1. monoclinic Al$_{2}$Sr$_{3}$As$_{4}$ (C2/c): PBEsol atomic volume 26.3 Å^3/atom
2. orthorhombic IST (Immm), 0.5 GPa: HISS+SOC atomic volume 28.6 Å^3/atom
3. rhombohedral YFClI (R3m): rVV10 atomic volume 24.8 Å^3/atom
4. monoclinic hafnium orthosilicate (P2$_{1}$/m): r2SCAN atomic volume 10.6 Å^3/atom [experiment: HfSiO4 (I41/amd): volume = 10.73 Å³/atom (diffraction)]